First-principles data

Q: What does PET-OMat-S (machine-learned potential) give for SrBaTi2N4 (P4mm)?
A: The lowest optical phonon at the zone centre (negative if imaginary) is 120.4 cm⁻¹, the mean lattice thermal conductivity at 300 K is 5.396 W/(m K), the lattice thermal conductivity across the c axis at 300 K is 6.358 W/(m K), the lattice thermal conductivity along the c axis at 300 K is 3.472 W/(m K) and the mean lattice thermal conductivity at 300 K with a single isotope of each element is 5.418 W/(m K).

Task: estimate the HSE06+D3(BJ) result for AuAsSe (Cm).
Answer: formation energy 0.1 eV per atom

Q: What does r²SCAN give for cubic BeHg3S4 (P-43m)?
A: The density is 6.789 g/cm³, the mean distance to the nearest neighbour is 2.302 Å, the lattice constant a is 5.654 Å, the mean distance from Be to its 4 nearest neighbours is 2.143 Å and the mean distance from Hg to its 4 nearest neighbours is 2.567 Å.

Q: What does PBEsol give for hexagonal copper(II) sulfide (CuS) (P6_3mc) ((0001)-plane biaxial strain: -2.4%) (remark: without LO-TO splitting)?
A: The highest zone-center phonon frequency is 339 cm⁻¹.
In experiments on CuS (P63/mmc), the highest zone-centre phonon is 475 cm⁻¹ (film, Raman spectroscopy).

Task: estimate the optB88-vdW result for 3C-aluminum nitride.
Answer: calculated band gap 3.5 eV
As measured, it has a band gap of 5.34 eV (zinc blende, indirect).

Q: What does vdW-DF2 give for rhombohedral CdTl4Sb4Te (R3m)?
A: The lowest optical phonon at the zone centre (negative if imaginary) is 14.55 cm⁻¹.

Q: What does r2SCAN+rVV10 give for tetragonal ordered Cd0.6Mg0.4Se0.2Te0.8 (I-4m2)?
A: The formation energy is -0.8 eV per atom.

Task: estimate the PBEsol result for cubic Mn2FePb (F-43m) (remark: not the ground state).
Answer: largest spin moment on one atom 3.051 μB

Q: What does HSE06 give for trigonal CaInVF6 (P312) (uniaxial [0001] strain of -1.5%) (remark: doubtful: two programs disagree under PBEsol)?
A: The lattice constant c is 5.753 Å.

Task: estimate the HSE06 result for triclinic Ba4BiSb3O10 (P1).
Answer: calculated smallest direct gap 2.873 eV

Q: What does SevenNet-0 (machine-learned potential) give for monoclinic Li5BiF8 (C2/m) (remark: without LO-TO splitting)?
A: The highest zone-center phonon frequency is 467 cm⁻¹.

Task: estimate the PBEsol result for monoclinic HfO2 (P21/c) (+3.38% shear strain between [001] and [010]).
Answer: calculated band gap 4.0 eV
As measured, unstrained HfO2 (monoclinic, P21/c) has a band gap of 5.8 eV.